First-principles data

| Compound | Space group | Theory | Result | measured |
|---|---|---|---|---|
| Ag3Ru(NH3)6(CN)6·2H2O | P-1, No. 2 | r2SCAN+rVV10 | electric field gradient Vzz at Ru 20.3 ×10²¹ V/m²; EFG asymmetry (Ru) 0.86; magnitude of the Ru quadrupole coupling constant 226 MHz; max. NQR freq. (Ru) 61.1 MHz; electric field gradient Vzz at O -14.0 ×10²¹ V/m²; EFG asymmetry (O) 0.84 | - |
| tetragonal NbDyO4 | - | DFT-r2SCAN | me* in the ab plane 2.1 mₑ; me* along c 27 mₑ | - |
| ZnTa4Ge | P4/mcc, No. 124 | DFT-r2SCAN | Ta 5d PDOS at EF (states/eV/Ta atom) 0.67; Zn 3d PDOS at EF (states/eV/Zn atom) 0.025; Ge 4s PDOS at EF (states/eV/Ge atom) 0.010; Ge 4p PDOS at EF (states/eV/Ge atom) 0.080 | - |
| Li5CoN2Br | P4/mmm | DFT-r2SCAN | spacing between the uppermost valence band and the next one of like spin 0.00 eV | - |
| Rh5Ni2Cr | I4/mmm, No. 139 | DFT-r2SCAN | unscreened Drude plasma frequency ħω_p 6.07 eV; minimum Drude plasma frequency over polarization directions 5.64 eV; lowest volume plasmon energy Ep 9.08 eV; plasmonic quality factor −ε1/ε2 at 633 nm 0.66; absorptance averaged over the solar spectrum in the opaque limit 24 %; visible light transmission (VLT) through a 10 nm film 11 % | - |
| Co2HgCl6 | C2/c, No. 15 | r2SCAN+U+rVV10 | electric field gradient Vzz at Co 1.61 ×10²¹ V/m²; EFG asymmetry (Co) 0.67; magnitude of the Co quadrupole coupling constant 16.3 MHz; max. NQR freq. (Co) 3.34 MHz | - |
| Mn2PtBr8 | C2/m | r2SCAN+U+rVV10 | conduction-band density-of-states effective mass 9.5 mₑ; CB effective density of states at room temperature 7.3e+20 cm^-3; CB1–CB2 separation within the CBM spin channel 0.00 eV; hole effective mass mp* 4.1 mₑ; density-of-states mass md* for holes 6.1 mₑ; Nv at room temperature 3.7e+20 cm^-3 | - |
| 2H-MoTe2 | - | r2SCAN+rVV10 | shear modulus G 29.6 GPa; Young's modulus E 71.1 GPa; Poisson coefficient 0.20; theoretical density 7.57 g/cm³; modulus of hydrostatic compression 33.3 GPa; universal elastic anisotropy index 1.8 | density 7.8 g/cm³ (2H (α)), bulk modulus 39.41 GPa (powder, synchrotron X-ray diffraction in a diamond anvil cell) |